Calculated properties

We ran DFT-HSE06 on monoclinic Mg3Au2Ag2 (C2/m) and found that its density of states N(E) averaged over approximately EF ± 0.4 eV is 0.241 states/eV per atom.
When S substituting for B (site 2 of 3) in YB4 (P4/mbm) (6.25% S) is calculated with HISS, the density of states N(E) averaged over approximately EF ± 0.4 eV is 0.131 states/eV per atom.
We ran r2SCAN+D3(BJ) on a neutral N interstitial in LaPd4P2 (P42/mnm) (28-atom cell) and found that its density of states N(E) averaged over approximately EF ± 0.4 eV is 0.508 states/eV per atom.
When Sn-site Sb (Sb_Sn) in tetragonal Sc6AlSn (P4/mmm) (1 out of 4) is calculated with DFT-PBEsol, the density of states N(E) averaged over approximately EF ± 0.4 eV is 1.435 states/eV per atom.
We ran DFT-HSE06 on trigonal ordered NbMoS1.5Se2.5 (P3m1) and found that its density of states N(E) averaged over approximately EF ± 0.4 eV is 0.353 states/eV per atom.
When a neutral Mo vacancy in MoPd6Zn (P4/mmm) (32-atom cell) is calculated with DFT-r2SCAN, the density of states N(E) averaged over approximately EF ± 0.4 eV is 0.747 states/eV per atom.
We ran HSEsol on trigonal Pt2InS3 (P-3m1) and found that its density of states N(E) averaged over approximately EF ± 0.4 eV is 0.216 states/eV per atom.
We ran BLYP on tetragonal MgIn12Sn3 (P4/mmm) and found that its density of states N(E) averaged over approximately EF ± 0.4 eV is 0.450 states/eV per atom.
When Sc-site Mg (Mg_Sc) in rocksalt scandium monosulfide (Fm-3m) (1 out of 16) is calculated with DFT (LDA), the density of states N(E) averaged over approximately EF ± 0.4 eV is 0.496 states/eV per atom.
We ran BLYP on orthorhombic ordered Sr2Al1.5Ga1.5 (Amm2) and found that its density of states N(E) averaged over approximately EF ± 0.4 eV is 0.617 states/eV per atom.
When a neutral Zn monovacancy (V_Zn) in hexagonal YRh2Zn3 (P6/mmm) (simulation box of 36 atoms) is calculated with DFT-r2SCAN, the density of states N(E) averaged over approximately EF ± 0.4 eV is 0.607 states/eV per atom.
We ran GAM on rhombohedral Ti2FeCoSb2 (R3m) (remark: doubtful) and found that its density of states N(E) averaged over approximately EF ± 0.4 eV is 0.836 states/eV per atom, its spin polarisation near the Fermi level is -58.05 % and its maximum spin magnetic moment on a single atom is 1.701 μ_B.
When Ru-site Cu (Cu_Ru) in hexagonal Ru3Ir (P63/mmc) (1 out of 18) is calculated with DFT-HSE06, the density of states N(E) averaged over approximately EF ± 0.4 eV is 0.652 states/eV per atom.
When neutral antisite Sc on the Zn sublattice (Sc_Zn) (site 1 of 2) in rhombohedral Sc4Zn3Al (R-3m) (simulation box of 32 atoms) is calculated with vdW-DF3-opt1, the density of states N(E) averaged over approximately EF ± 0.4 eV is 0.962 states/eV per atom.
We ran DFT-HSE06 on tetragonal LaIr2Ge2 (P4/nmm) and found that its density of states N(E) averaged over approximately EF ± 0.4 eV is 0.419 states/eV per atom.
We ran optB88-vdW on neutral N in an interstitial position (N_i) in rhombohedral ScZrP2 (R-3m) (simulation box of 52 atoms) and found that its density of states N(E) averaged over approximately EF ± 0.4 eV is 0.339 states/eV per atom.
When tetragonal GdRu2Si2 (I4/mmm) is calculated with WC, the density of states N(E) averaged over approximately EF ± 0.4 eV is 0.545 states/eV per atom, the spin polarisation near the Fermi level is -8.61 % and the maximum spin magnetic moment on a single atom is 6.970 μ_B. Experiment gives it an ordered moment of 6.98 μB (for Gd, at 5 K, by neutron diffraction, on a powder).
When HfNb11 (Cmmm) is calculated with DFT-PBEsol, the density of states N(E) averaged over approximately EF ± 0.4 eV is 1.408 states/eV per atom.
We ran DFT-PBEsol on tetragonal NaAlSi (P4/nmm) and found that its density of states N(E) averaged over approximately EF ± 0.4 eV is 0.155 states/eV per atom.
When trigonal ZrTi5C6 (P-3m1) is calculated with DFT (LDA), the density of states N(E) averaged over approximately EF ± 0.4 eV is 0.170 states/eV per atom.
When a neutral Sn vacancy (site 2 of 2) in MgSn2HgTe4 (P2/m) (32-atom cell) is calculated with DFT-r2SCAN, the density of states N(E) averaged over approximately EF ± 0.4 eV is 0.249 states/eV per atom.
When a neutral vanadium monovacancy (v_V) in tetragonal VMo5Ge2 (P-4m2) (simulation box of 32 atoms) is calculated with DFT-r2SCAN, the density of states N(E) averaged over approximately EF ± 0.4 eV is 0.521 states/eV per atom.
When tetragonal NbWGe2Si2 (P4mm) is calculated with DFT-PBEsol, the density of states N(E) averaged over approximately EF ± 0.4 eV is 0.270 states/eV per atom.
We ran DFT-r2SCAN on monoclinic CoZnO2 (Pc) and found that its density of states N(E) averaged over approximately EF ± 0.4 eV is 0.231 states/eV per atom and its maximum spin magnetic moment on a single atom is 2.372 μ_B.
When Co-site Pt (Pt_Co) in trigonal Co2AlSi2 (P-3m1) (1 out of 12) is calculated with r2SCAN+SOC, the density of states N(E) averaged over approximately EF ± 0.4 eV is 0.273 states/eV per atom.
When Cu-site Au (Au_Cu) (site 1 of 3) in rhombohedral Ca3Cu4 (R-3) (1 out of 16) is calculated with HSEsol, the density of states N(E) averaged over approximately EF ± 0.4 eV is 0.368 states/eV per atom.
When tetragonal La2Sc4Ge3O2 (I4/mmm) is calculated with HSE12s, the density of states N(E) averaged over approximately EF ± 0.4 eV is 0.491 states/eV per atom.
We ran DFT-r2SCAN on Ge substituting for As (site 1 of 2) in Ca8As5P (I-4) (1 in 10) and found that its density of states N(E) averaged over approximately EF ± 0.4 eV is 0.446 states/eV per atom.
When orthorhombic ordered Ir4Mg2.5Cd0.5Si (Amm2) is calculated with HSE12s, the density of states N(E) averaged over approximately EF ± 0.4 eV is 0.229 states/eV per atom and the enthalpy of mixing ΔH_mix from the I4/mmm end members Ir4Cd3Si and Ir4Mg3Si is -11.27 meV per atom.
When tetragonal CaCu6Si2 (P4/mmm) is calculated with DFT (LDA), the density of states N(E) averaged over approximately EF ± 0.4 eV is 0.294 states/eV per atom.
When monoclinic Ta2WMo2Si3 (C2/c) is calculated with TM, the density of states N(E) averaged over approximately EF ± 0.4 eV is 0.492 states/eV per atom.
We ran DFT-PBEsol on Ni-site Co (Co_Ni) in monoclinic NbNiTe5 (P21/m) (1 out of 4) and found that its density of states N(E) averaged over approximately EF ± 0.4 eV is 0.402 states/eV per atom.